Simulation summary

When 2H-germanium is calculated with LDA, the volume is 21.8 Å³ per atom. Experimentally, Ge (Fd-3m) has a volume of 22.64 Å³/atom (298 K, diffraction). We ran PBE on InGaTe2 [I4/mcm] (at 4 GPa, started as I4/mcm) and found that its volume is 27.5 Å³ per atom. We ran PET-OMAD-S (machine-learned potential) on Hg2Zn2Se3Te [Pm, monoclinic] and found that its volume is 26.8 Å³ per atom. When MgZnO2 [P4/mmm, tetragonal] (uniaxial strain ∥ [110]: -1.5%) is calculated with PBEsol, the volume is 9.5 Å³ per atom. When calcium nitride hydride [P-6m2, hexagonal] (external pressure of 6 GPa) is calculated with MACE-MPA-0 (machine-learned potential), the volume is 16.3 Å³ per atom. In experiments on Ca2NH (Fd-3m) at ambient pressure, the volume is 16.28 Å³/atom (293 K, diffraction). When Rb5Hg3 [P3m1, trigonal] is calculated with PET-OMAD-S (machine-learned potential), the volume is 58.7 Å³ per atom. When LiHTa2O6 [R3, rhombohedral] (external pressure of 20 GPa) is calculated with PBE, the volume is 9.0 Å³ per atom. When calcite-type strontium carbonate (uniaxial strain ∥ [1-100]: +3%) is calculated with r2SCAN, the volume is 14.5 Å³ per atom. Measurements on unstrained SrCO3 (Pnma) find a volume of 12.84 Å³/atom (diffraction). When ScTlS2 [P63/mmc] (-1.2% biaxial strain in the (10-10) plane) is calculated with TPSS, the volume is 22.8 Å³ per atom. When In3GaTe4 [I422, tetragonal] (+1.5% equibiaxial strain in (110)) is calculated with PBEsol, the volume is 30.1 Å³ per atom. When HfZrN2 [C2/m, monoclinic] is calculated with PBEsol, the volume is 11.6 Å³ per atom. When PbSi5C3Ge3 [P3m1] is calculated with PBEsol, the volume is 15.5 Å³ per atom. We ran PBE on Sn2LaNbO6 [C2/m, monoclinic] and found that its volume is 15.9 Å³ per atom. When RbCl [Pm-3m] (+1% biaxial strain in the (111) plane) is calculated with SevenNet-0+D3(BJ) (machine-learned potential), the volume is 30.7 Å³ per atom. Measurements on unstrained RbCl (Fm-3m) find a volume of 35.60 Å³/atom (diffraction). When SnGe3 [P-6m2, hexagonal] is calculated with PBEsol, the volume is 25.7 Å³ per atom. When Pt4GeSi3 [Cmc21, orthorhombic] (-0.5% equibiaxial strain in (001)) is calculated with r2SCAN, the volume is 15.4 Å³ per atom.